DFT-LDA run on chalcopyrite CuInSe2 (space group I-42d, #122) finished: average volume per atom = 24 Å³/atom; vs observed: volume = 24.30 Å³/atom (293 K, diffraction)
rev-vdW-DF2 run on Sr2TeBr2 (space group R-3m, #166), +2.25% strain along [0001], no Poisson relaxation finished: total energy per atom referenced to zero strain = 1.017 meV atom⁻¹, uniaxial stress σ (positive in tension) = 0.367 GPa
DFT-LDA run on ordered Cs0.5K0.5InPb (space group P4mm, #99) finished: average volume per atom = 35 Å³/atom
AM05 run on CaSiF6 (space group Fm-3m) finished: VRH Poisson's ratio = 0.311, polycrystalline longitudinal elastic wave velocity v_l = 6.462 km/s, polycrystalline transverse sound velocity = 3.385 km/s, Debye temperature Θ_D from the average sound velocity = 452.7 K
r2SCAN meta-GGA run on ScCuS2 (space group R-3m) finished: ΔE_f = -1.4 eV/atom
v2-sregTM run on BeAg2PbTe4 (space group I-42m, #121) finished: density of states within about 0.2 eV of the Fermi energy = 0.477 states/eV per atom
HSE06 hybrid DFT run on HgLaScCd (space group F-43m, #216) finished: incompressibility = 62 GPa
DFT (PBEsol) run on WPt2In (space group P4/mmm, #123) finished: ρ_calc = 17.61 g cm⁻³, avg. NN distance r_NN = 2.768 Å, lattice constant a = 2.857 Å, c-axis length = 7.960 Å, mean Pt-site bond distance (CN = 12) = 2.844 Å